Calculated properties

When chalcopyrite ZnGeAs2 in I-42d (+3.6% biaxial strain in the (001) plane, other dimensions held) is calculated with PET-OMAD-S (machine-learned potential), the lowest optical phonon frequency at Γ (imaginary shown as negative) is 75.24 1/cm.
When ZrSi4C2Ge3 in Imm2 is calculated with MACE-MPA-0 (machine-learned potential), the heat of formation is 0.11 eV atom⁻¹.
When Au (gold) (-0.75% [111] uniaxial strain) is calculated with GGA-PBEsol, the electron-phonon resistivity at 300 K is 2.4 μΩ cm. As measured, unstrained Au (Fm-3m) has a resistivity of 2.3 μΩ cm (bonding wire).
We ran rVV10 on Bi2 Se4 Sr3 Te2 in R-3m, No. 166 (remark: without LO-TO splitting) and found that its top zone-centre optical mode is 184 1/cm.
We ran r2SCAN-L on Fe1 Ir1 Pt1 V1 in Pmmm, No. 47 (remark: doubtful) and found that its average DOS within approximately ±0.2 eV of the Fermi level is 0.570 states/eV per atom, its ⟨v_F⟩ is 3.473 10⁵ m/s, its near-E_F spin polarization is -64.01 % and its maximum site-projected spin moment is 2.753 μ_B.
When ordered Cd0.8Hg0.2S0.8Te0.2 in Imm2, No. 44 ((001) biaxial strain, ε = +2%) is calculated with r²SCAN, the strain energy E_s is 2.800 meV per atom and the mean in-plane stress σ_∥ (positive = tensile) is 0.810 GPa.
We ran PET-MAD-S 1.6 (machine-learned potential) on Al4 Ga2 N3 P3 in P3m1, No. 156 and found that its isotropic shear modulus μ (Hill approximation) is 67.39 GPa, its VRH Young's modulus is 171.1 GPa, its c11 is 206.7 GPa, its c12 is 68.36 GPa, its c13 is 77.92 GPa and its c33 is 259.4 GPa.
We ran MN15 on ordered Mg0.4Cd0.6S in R3m, No. 160 and found that its computed band-gap energy is 4.02 eV.
We ran HSEsol on Al3 Pt1 Rh2 in P4/mmm, No. 123 and found that its computed band-gap energy is 0.00 eV.
We ran rVV10 on GaCl3 in P-1 (at 3 GPa) and found that its computed lowest direct bandgap is 3.099 eV.
When ordered Sn0.5Ge0.5Se0.5Te0.5 in R3m, No. 160 is calculated with LDA, the effective mass of electrons is 0.33 m0.
When Bi1 O1 P1 Pb4 in I4mm, No. 107 (at the lattice parameters of Ba4PBiO) is calculated with r²SCAN, the lowest optical phonon frequency at Γ (imaginary shown as negative) is -129.4 1/cm.
When As1 Ca4 O1 Sb1 in I4mm, No. 107 is calculated with LDA, the computed band-gap energy is 1.05 eV.
We ran r²SCAN on Al2 Ga1 Zr1 in I4/mmm, No. 139 and found that its atomic volume is 17.4 Å3/atom.
When C1 N3 Nb1 W3 in Pmm2, No. 25 is calculated with r2SCAN+SOC, the average DOS within approximately ±0.2 eV of the Fermi level is 0.363 states/eV per atom.
We ran HSE03 on Al1 Mg1 Pb2 Y1 in P3m1, No. 156 and found that its computed band-gap energy is 0.00 eV.
When Ba2 O6 Sn1 Ta1 in P4/mmm, No. 123 (-0.75% [110] uniaxial strain) is calculated with HSE, the computed band-gap energy is 0.00 eV.
We ran evGW0@r2SCAN on Hf1 La1 Na1 O4 in P4/nmm, No. 129 and found that its computed band-gap energy is 5.37 eV.
When Ga1 Hf1 In2 in I-4m2, No. 119 (at the lattice parameters of HfIn2Al) is calculated with HSE, the average DOS within approximately ±0.2 eV of the Fermi level is 0.266 states/eV per atom and the ⟨v_F⟩ is 8.602 10⁵ m/s.
When As1 Ga3 N1 Sb1 in Cc, No. 9 is calculated with vdW-DF3-opt1 (remark: doubtful: it includes the strain energy of another functional's geometry), the heat of formation is -0.15 eV atom⁻¹.
When ordered Cd0.25Hg0.5Zn0.25S in Cm, No. 8 (-1.5% [100] uniaxial strain) is calculated with GGA-PBEsol, the lowest optical phonon frequency at Γ (imaginary shown as negative) is 22.15 1/cm.
We ran GGA-PBEsol on Ni5 Pt1 in Cmmm, No. 65 and found that its average DOS within approximately ±0.2 eV of the Fermi level is 1.601 states/eV per atom, its near-E_F spin polarization is -73.58 % and its maximum site-projected spin moment is 0.691 μ_B.
We ran LDA on SrO4 (strontium superoxide) in C2/c, No. 15 and found that its average DOS within approximately ±0.2 eV of the Fermi level is 1.028 states/eV per atom.
We ran r²SCAN on GeO2 in Ama2 (remark: doubtful: two programs disagree under PBEsol) and found that its cell parameter along the b axis is 8.969 angstrom.
When h-BN-type magnesia (+1.5% biaxial strain parallel to (11-20), zero out-of-plane strain) is calculated with GGA-PBEsol, the strain energy E_s is 4.387 meV per atom and the mean in-plane stress σ_∥ (positive = tensile) is 4.159 GPa.
We ran rVV10 on ordered Zr0.5Ti0.5Se2 in P2/m, No. 10 (-1% [010] uniaxial strain) and found that its atomic volume is 24.1 Å3/atom. As measured, unstrained Zr0.5Ti0.5Se2 (P2/m) has a volume of 23.13 Å³/atom (diffraction).
When Ca1 Cu1 Ge1 Si2 in I4mm, No. 107 (at the lattice parameters of CaPtGeSi2) is calculated with r²SCAN, the mean nearest-neighbor separation is 2.574 angstrom and the average nearest-neighbor distance at the 5-coordinate Cu site is 2.415 angstrom.
We ran HSE on Cd5 Hg2 S6 Se1 in Imm2, No. 44 (uniaxially strained by +2% along [100], zero transverse strain) and found that its mean nearest-neighbor separation is 2.578 angstrom, its minimum first-shell distance around Se is 2.655 angstrom and its distance from Se to its farthest first-shell neighbor is 2.670 angstrom.
We ran SevenNet-l3i5 (machine-learned potential) on Nb1 O7 Y3 in Cmcm, No. 63 and found that its isotropic shear modulus μ (Hill approximation) is 74.99 GPa, its VRH Young's modulus is 190.5 GPa, its ν_H is 0.270, its longitudinal wave speed c_L in a polycrystal is 6.716 km/s, its transverse elastic wave velocity in the polycrystal is 3.770 km/s and its Debye characteristic temperature from elastic data is 524.6 K. Measurements on Nb1 O7 Y3 (Fm-3m) find a Young's modulus of 236 GPa.
We ran r2SCAN+rVV10 on Ba4SiGeO4Se4 in Pm and found that its effective mass of electrons is 0.46 m0.
We ran r²SCAN on Au1 La2 Sr1 in P4mm, No. 99 (remark: doubtful) and found that its ⟨v_F⟩ is 2.503 10⁵ m/s.
When Al3 Ga2 O8 in C2/m, No. 12 is calculated with r²SCAN (remark: without LO-TO splitting), the top zone-centre optical mode is 785 1/cm.